{"compound": "CoTe2", "space_group": "Pnnm", "system": "(010) surface, 15.5 Å film", "method": "PBEsol", "work function φ [eV]": 4.75}
{"compound": "fluorite-type PtAl2", "space_group": "Fm-3m", "system": "(111) surface, 10.2 Å film", "method": "revPBE", "work function φ [eV]": 3.96}
{"compound": "PdCrSb2", "system": "(10-10) film, about 7 Å thick, with As for the outermost Sb", "method": "PBEsol", "work function φ [eV]": 4.86}
{"compound": "WGe2", "space_group": "I4/mmm", "system": "(110) surface, 7.0 Å film", "method": "PBEsol", "work function φ [eV]": 4.47}
{"compound": "(111) L12 AlFe3 surface", "system": "8.3 Å thick film", "method": "LDA", "work function φ [eV]": 4.88}
{"compound": "YTaC2", "space_group": "R-3m", "system": "(11-20) surface, 8.1 Å film", "method": "PBE", "work function φ [eV]": 3.41}
{"compound": "Hf3WO8", "space_group": "Cmmm", "system": "(100) surface, 3.4 Å film", "method": "LDA", "work function φ [eV]": 6.50}
{"compound": "SrCd", "system": "(110) film, about 11 Å thick, with La for the outermost Sr", "method": "optB88-vdW", "work function φ [eV]": 3.40}
{"compound": "W2AlSi3", "space_group": "P4mm", "system": "(110) surface, 4.6 Å film", "method": "PBE", "work function φ [eV]": 4.52}
{"compound": "(11-20) NiAl surface", "space_group": "R-3m", "system": "4.1 Å thick film", "method": "LDA", "work function φ [eV]": 4.38, "measured": "NiAl (CsCl structure (B2), Pm-3m): work function 4.81 eV ((110) face, photoemission low-energy cutoff)"}
{"compound": "(110) HfTaC2 surface", "space_group": "P4/mmm", "system": "9.0 Å thick film", "method": "PBEsol", "work function φ [eV]": 3.53}
{"compound": "ScRu", "system": "slab model of the (110) surface, around 9 Å in thickness", "method": "PBEsol", "work function φ [eV]": 4.06}
{"compound": "(100) TaNbN2 surface", "space_group": "Imm2", "system": "8.8 Å thick film", "method": "WC", "work function φ [eV]": 3.93}
{"compound": "(11-20) PdNi surface", "space_group": "P-6m2", "system": "8.0 Å thick film", "method": "PBEsol", "work function φ [eV]": 4.80}
{"compound": "(010) FeNiB2 surface", "space_group": "Pmc2_1", "system": "3.9 Å thick film", "method": "PBEsol", "work function φ [eV]": 5.29}
{"compound": "(0001) beta-MoSi2 surface", "system": "8.8 Å thick film", "method": "HSE06", "work function φ [eV]": 4.25, "measured": "MoSi2 (I4/mmm): work function 4.73 eV"}